Calculated properties

Calculations on BeCdSi2P4 in I-4 with DFT-r2SCAN (remark: without LO-TO splitting) yield a maximum zone-center phonon frequency (no LO-TO splitting) of 518 cm-1.
With DFT-r2SCAN, we obtain for Ti4RuPd in P4/mmm (-1% (001) biaxial strain) (remark: without LO-TO splitting) a maximum zone-center phonon frequency (no LO-TO splitting) of 334 cm-1.
Calculations on Sc6As2PSe3 in C2/m (uniaxial strain ∥ [100]: -1.2%) with DFT-r2SCAN (remark: without LO-TO splitting) yield a maximum zone-center phonon frequency (no LO-TO splitting) of 320 cm-1.
With DFT-PBEsol, we obtain for Sc2Mn2CoNi3 in Fmmm (remark: doubtful: it relaxed to a cell whose proportions differ from the given one's by over 8%; without LO-TO splitting) a maximum zone-center phonon frequency (no LO-TO splitting) of 294 cm-1.
With SevenNet-0+D3(BJ) (machine-learned potential), we obtain for Bi2OSe2 in C2/m (remark: without LO-TO splitting) a maximum zone-center phonon frequency (no LO-TO splitting) of 460 cm-1.
Calculations on Mg3Pt3Ge in R-3m with DFT-PBEsol (remark: without LO-TO splitting) yield a maximum zone-center phonon frequency (no LO-TO splitting) of 354 cm-1.
With DFT-PBEsol, we obtain for Cs2Li4BiSb in Pmm2 (remark: without LO-TO splitting) a maximum zone-center phonon frequency (no LO-TO splitting) of 387 cm-1.
Calculations on ordered In0.5Al0.5GaSe3 in Cm with DFT-r2SCAN (remark: without LO-TO splitting) yield a maximum zone-center phonon frequency (no LO-TO splitting) of 306 cm-1.
Calculations on TiVSi in P4/nmm (-2% uniaxial strain along [100]) with DFT-HSE06 (remark: without LO-TO splitting) yield a maximum zone-center phonon frequency (no LO-TO splitting) of 419 cm-1.
Experiment gives unstrained TiO2 (anatase, I41/amd) a highest zone-centre phonon of 639 cm⁻¹ (powder, Raman). With DFT-PBEsol, we obtain for anatase (titanium(IV) oxide) (+1% (100) biaxial strain) (remark: without LO-TO splitting) a maximum zone-center phonon frequency (no LO-TO splitting) of 628 cm-1.
With DFT-PBEsol, we obtain for HgZn5Te6 in C222 (remark: without LO-TO splitting) a maximum zone-center phonon frequency (no LO-TO splitting) of 190 cm-1.
Calculations on Ag3NbSe4 in P-43m with DFT-r2SCAN (remark: without LO-TO splitting) yield a maximum zone-center phonon frequency (no LO-TO splitting) of 282 cm-1.